First-principles data

Q: What does PET-MAD-S 1.6 (machine-learned potential) give for trigonal Hf₃Ta₂WN₆ (P3m1) (+3% uniaxial strain along [11-20], other dimensions held)?
A: The total energy per atom referenced to zero strain is 13.86 meV per atom and the uniaxial stress (+ tensile, − compressive) is 13.04 GPa.

Experimentally, unstrained TaNO (C2/m) has an optical gap of 2.15 eV (roughly, at an unstated temperature).
Task: estimate the TASK result for gamma-TaNO (+2.25% shear strain between [100] and [010]).
Answer: theoretical VBM–CBM gap 3.07 eV

Q: What does DFT-r2SCAN give for Mo (-2.25% biaxial strain in the (111) plane)?
A: The DOS within ~0.2 eV of EF is 0.564 states/eV per atom, the ⟨vF⟩ is 8.550 10⁵ m/s, the total energy per atom referenced to zero strain is 21.94 meV per atom and the direction-averaged in-plane stress σip (positive for tension) is -9.437 GPa.

Q: What does DFT-r2SCAN give for Pb3Ge5Se2Te6 (Cm) (-1% uniaxial strain along [100]) (remark: doubtful)?
A: The orientationally averaged effective hole mass (harmonic average) is 0.288 m_0.

Task: estimate the DFT-PBEsol result for rhombohedral HgCdS₂ (R3m).
Answer: atomic volume 25.2 Å³ per atom

Q: What does DFT (LDA) give for orthorhombic CrBrI₂ (Ama2) (remark: not the ground state)?
A: The theoretical VBM–CBM gap is 0.69 eV.

Q: What does DFT-HSE06 give for M'-LuTaO₄ (P2/c) (-0.75% biaxial strain in the (010) plane)?
A: The theoretical VBM–CBM gap is 5.70 eV.

Task: estimate the PBEsol+DMFT result for cubic CoMn₇ (Fm3̄m) (remark: not the ground state).
Answer: maximum long-time d-shell magnetic moment in the paramagnetic phase 0.658 Bohr magnetons, maximum instantaneous local moment of a d shell 2.121 Bohr magnetons and quasiparticle mass renormalization 1.789